Computed values

crystal; space group; case; functional; remark; E_form [eV atom⁻¹]; measured
HfV3Si4; #6; -; GGA-PBEsol; -; -0.5; -
LuV; #166; -; GGA-PBEsol; not the ground state; 0.6; -
romarchite (SnO); -; -; LDA; -; -1.4; formation enthalpy -285.8 kJ/mol (298 K, Barin thermochemical tables)
Zr2RuN3; #164; -; PET-OMat-S (machine-learned potential); -; -1.1; -
η2-AlCu; -; -; GGA-PBEsol; -; -0.2; formation enthalpy -9.8 kcal/mol (298 K)
RuFeCTe; #31; -; GGA-PBE; "not the ground state; doubtful: it includes the strain energy of another functional's geometry"; 0.4; -
MgZnSe2; #186; -; GGA-PBEsol; doubtful: it includes the strain energy of another functional's geometry; -0.9; -
filled skutterudite LaFe4P12; -; -; GGA-PBE; doubtful: it includes the strain energy of another functional's geometry; -0.6; -
SrCaZrTiO6; #216; -; GGA-PBE; -; -3.2; -
MoReSe4; P-6m2; -; PBE+D3(BJ); -; -0.4; -
Mn7SbO12; #8; -; PBE+U; -; -1.9; -
SnSi2C3; #156; -; optB88-vdW; doubtful: it includes the strain energy of another functional's geometry; 0.7; -
TlGa3AlSb5; #160; -; WC; doubtful: it includes the strain energy of another functional's geometry; 0.0; -
MgAg2Au; #225; -; r2SCAN+rVV10; doubtful: it includes the strain energy of another functional's geometry; -0.2; -
HgIn2Te4; #39; -; revTPSS; doubtful: it includes the strain energy of another functional's geometry; -0.2; -
CoZn2O3; #36; ferromagnetic order; GGA-PBE; -; -1.2; -
TiCrAlC; P3m1; P3m1 order with 33% unlike pairs; LDA; doubtful: it includes the strain energy of another functional's geometry; -0.5; -
Gd5Co2In4; #55; -; PBE+U; -; -0.4; -
ScAlN2; P3m1; -; PET-MAD-S 1.6 (machine-learned potential); -; -1.7; -
Hg2BiCl; #160; -; r²SCAN; doubtful: it includes the strain energy of another functional's geometry; -0.2; -
ZrS2; P21/c; -; GGA-PBEsol; -; -1.6; ZrS2 (P-3m1): formation enthalpy -1.98 eV/atom (powder, assessed value from the OECD NEA thermochemical review)
HfW3O8; #12; -; GGA-PBE; -; -2.1; -
Gd3Pt7B2; #166; -; PBE+U; -; -0.9; -
Ga3SbAs2; #156; -; PBE+D3(BJ); doubtful: it includes the strain energy of another functional's geometry; -0.2; -
InGaScAlS6; #8; -; SevenNet-0 (machine-learned potential); -; -1.0; -
Mg2GeSiO6; #9; -; r²SCAN; doubtful: it includes the strain energy of another functional's geometry; -2.7; -
SrHfMn2Ga10; #47; -; r²SCAN; doubtful: it includes the strain energy of another functional's geometry; -0.1; -
Sn2PbSiGe4; #6; -; r²SCAN; -; 0.2; -
WPtSi; #63; -; r²SCAN; -; 0.1; -
ZnSiN2; #187; -; LDA; -; 0.1; -
Cu2Te; #44; -; GGA-PBE; -; 0.1; Cu2Te (phase not stated): formation enthalpy -10 kcal/mol (298 K)
Cu2AlGaO4; #164; -; LDA; -; -1.9; -